Simulation summary

Sc-Cu-Ga compound Sc2Cu3Ga (space group R-3m)
functional: HSE06
density of states within about 0.2 eV of the Fermi energy: 0.458 states/eV per atom

AgSb3O6 (space group P2/m), lattice fixed to that of AgBi3O6
functional: r²SCAN
density of states within about 0.2 eV of the Fermi energy: 0.334 states/eV per atom

SnHf2S2Se4 (space group P3m1)
functional: PBEsol+SOC
remark: doubtful: the gap is so narrow that the bands may be crossed or inverted
calculated energy band gap: 0.12 eV

Hf2VSe4Te2 (space group P3m1)
functional: HSE06
calculated energy band gap: 0.00 eV

ordered Ba2Sn0.5Si0.5S4 (space group Pm)
functional: GGA-PBEsol
bulk modulus: 31 GPa

ordered Rb0.5Li0.5HCl2 (space group I422)
functional: SevenNet-0 (machine-learned potential)
volume: 22.7 Å³ per atom

cobalt hafnium silicide (Co2HfSi2) (space group I4/mmm), (110) in-plane biaxial strain of +2%
functional: HISS
volume: 13.2 Å³ per atom

rhombohedral Al4C3, +3% strain applied along the [11-20] axis
functional: r²SCAN
volume: 11.6 Å³ per atom
experiment: unstrained Al4C3 (R-3m): volume = 11.42 Å³/atom (diffraction)

AuLa2LiO2Se2 (space group P-4m2), (001) in-plane biaxial strain of +1.6%
functional: LDA
strain energy Es: 3.825 meV atom⁻¹
mean in-plane stress σ∥ (positive = tensile): 2.131 GPa

Cs-Na-Au-Bi compound CsNaAuBi (space group Ama2)
functional: r²SCAN
remark: doubtful
direction-averaged optical dielectric constant: 9.690
long-wavelength refractive index n∞ averaged over polarisation directions: 3.113

SrRhFeB2 (space group I-4m2)
functional: SevenNet-l3i5 (machine-learned potential)
volume: 15.6 Å³ per atom

Gd-Pb compound GdPb3 (space group R-3m)
functional: GGA-PBEsol
magnetic moment per atom: 1.70 Bohr magnetons per atom

AlB2-type ZrB2, under +4.5% shear between [0001] and [1-100]
functional: SCAN
calculated energy band gap: 0.00 eV

copper indium aluminum sulfide (CuIn4AlS8) (space group P-42m)
functional: r2SCAN+D3(BJ)-ATM
remark: doubtful
harmonic mean of the directional hole effective masses: 2.200 m0

strontium mercury fluoride (SrHgF4) (space group P4/mmm), periodic 1/1 multilayer
functional: r²SCAN
calculated energy band gap: 2.89 eV

lanthanum scandium oxide (LaScO2) (space group R-3m)
functional: r²SCAN
Voigt–Reuss–Hill shear modulus: 45.05 GPa
Young's modulus E in the Hill approximation: 118.3 GPa
elastic stiffness constant C11: 150.1 GPa
elastic stiffness constant C12: 64.16 GPa
elastic stiffness constant C13: 79.59 GPa
elastic stiffness constant C33: 222.3 GPa

ordered Rb0.5K0.5SbS2 (space group C2)
functional: MACE-MPA-0 (machine-learned potential)
volume: 33.2 Å³ per atom

CuGaO2 (space group Pna21)
functional: GGA-PBEsol
remark: without LO-TO splitting
maximum zone-center phonon frequency (no LO-TO splitting): 678 cm^-1
experiment: CuGaO2 (rhombohedral delafossite, R-3m): highest zone-centre phonon = 729 cm⁻¹ (Raman spectroscopy)

V (space group Im-3m), started as R-3m
functional: r²SCAN
density of states within about 0.2 eV of the Fermi energy: 1.702 states/eV per atom
average vF: 4.092 10⁵ m/s
Voigt–Reuss–Hill shear modulus: 33.90 GPa
Young's modulus E in the Hill approximation: 96.09 GPa
elastic stiffness constant C11: 282.4 GPa
elastic stiffness constant C12: 149.8 GPa
experiment: shear modulus = 46.8 GPa (ultrasonic), Young's modulus = 130 GPa (293 K), C11 = 227.9 GPa (single crystal, 293 K, ultrasonic), C12 = 119 GPa (single crystal, 300 K)

SnO2 (space group Pnma), on the lattice of TiO2
functional: HSE06
calculated minimum direct band gap: 4.041 eV
experiment: unstrained SnO2 (rutile, P42/mnm): band gap = 3.5 eV

Pb2TeCl2 (space group P-3m1)
functional: r²SCAN
volume: 31.7 Å³ per atom

zirconium germanide (ZrGe2) (space group Fddd)
functional: HSE06
min. optical phonon freq. at Γ (imag. as negative): 98.30 cm^-1

BaRh2Sb2 (space group I4/mmm)
functional: TM
volume: 24.0 Å³ per atom

Co4Rh (space group I4/m)
functional: GGA-PBEsol
density of states within about 0.2 eV of the Fermi energy: 1.275 states/eV per atom
degree of spin polarisation around EF: -52.79 %
Voigt–Reuss–Hill shear modulus: 106.2 GPa
Young's modulus E in the Hill approximation: 276.8 GPa
elastic stiffness constant C11: 350.0 GPa
elastic stiffness constant C12: 160.2 GPa